{"compound": "MoPt", "space_group": "P-6m2", "system": "(0001) plane strained biaxially by -3%, remaining dimensions unchanged", "method": "DFT (PBEsol)", "average nearest-neighbor distance [Å]": 2.696, "shortest Pt–X distance (X in the first shell) [Å]": 2.696, "longest Pt bond length in the first coordination shell [Å]": 2.728}
{"compound": "tetragonal perovskite barium titanium oxide", "method": "DFT (PBEsol)", "remark": "without LO-TO splitting", "top zone-centre optical mode [cm-1]": 525, "lab value": "highest zone-centre phonon 520 cm⁻¹ (tetragonal perovskite, powder, 300 K, Raman spectroscopy)"}
{"compound": "ordered Hg0.5Cd0.5S", "space_group": "P4/mmm", "method": "DFT (PBEsol)", "calculated density [g/cm³]": 7.795, "average nearest-neighbor distance [Å]": 2.718, "lattice constant a [Å]": 3.843, "c lattice constant [Å]": 5.439, "average of the 6 shortest interatomic distances from the Cd site [Å]": 2.718}
{"compound": "WTe2 (tungsten(IV) telluride)", "system": "free-standing 2D crystal, biaxial in-plane strain ε = -1.5%", "method": "DFT-LDA", "IP [eV]": 4.74}
{"compound": "MoTi3NbN5", "space_group": "I4mm", "system": "in the unit cell of HfTi3NbN5", "method": "r2SCAN meta-GGA", "average nearest-neighbor distance [Å]": 2.136, "average of the 6 shortest interatomic distances from the Mo site [Å]": 2.186}
{"compound": "Hf3SnO8", "space_group": "P-43m", "method": "r2SCAN meta-GGA", "remark": "without LO-TO splitting", "top zone-centre optical mode [cm-1]": 735}
{"compound": "PbSi2C3", "space_group": "P3m1", "system": "at 3 GPa", "method": "HSE06@PBE", "calculated bandgap [eV]": 1.16}
{"compound": "LiPb", "space_group": "P-6m2", "method": "DFT (PBEsol)", "near-Fermi-level density of states (DOS, window half-width ≈ 0.2 eV) [states/eV per atom]": 0.351}
{"compound": "delta-molybdenum mononitride", "space_group": "P63mc", "system": "(0001) plane strained biaxially by +1.2%", "method": "DFT (PBE)", "perpendicular strain ε_⊥ along the (0001) normal [%]": -0.695}
{"compound": "wurtzite aluminium nitride", "system": "+2% axial strain along [0001] at fixed cross-section", "method": "PET-OMat-S (machine-learned potential)", "strain energy per atom [meV per atom]": 4.725, "uniaxial stress (+ tensile, − compressive) [GPa]": 7.128}
{"compound": "CoAl", "space_group": "R-3m", "system": "C2/m order", "method": "DFT (PBE)", "near-Fermi-level density of states (DOS, window half-width ≈ 0.4 eV) [states/eV per atom]": 0.907, "spin polarization near the Fermi level [%]": -38.50, "largest single-site spin moment (m_max) [μB]": 0.765, "energy per atom referenced to the R-3m atomic arrangement [meV per atom]": -0.006}
{"compound": "rhombohedral germanium(II) telluride", "method": "r2SCAN meta-GGA", "lowest zone-center optical phonon frequency (negative if imaginary) [cm-1]": 104.3}
{"compound": "ordered SrZr0.5Ti0.5O3", "space_group": "Fm-3m", "system": "(111) plane strained biaxially by +2%", "method": "GLLB-SC", "calculated minimum vertical band gap [eV]": 4.597}
{"compound": "Nb2C (niobium hemicarbide)", "space_group": "Fd-3m", "method": "DFT (PBEsol)", "remark": "doubtful: it includes the strain energy of another functional's geometry", "formation energy per atom [eV/atom]": -0.46, "lab value": "Nb2C (Mo2C type, hexagonal, P63/mmc): formation enthalpy -190 kJ/mol (298 K)"}
{"compound": "Ti13Co8Al9", "space_group": "R3m", "method": "DFT (PBE)", "largest single-site spin moment (m_max) [μB]": 0.530}
{"compound": "cubic indium monophosphide", "space_group": "F-43m", "system": "ε_[110] = -0.75%, uniaxial", "method": "DFT-LDA", "hole eff. mass (directional harmonic avg.) [m_e]": 0.115, "strain energy per atom [meV per atom]": 0.484, "uniaxial stress (+ tensile, − compressive) [GPa]": -0.713, "lab value": "unstrained InP (F-43m): hole mass 0.4 m_e (298 K)"}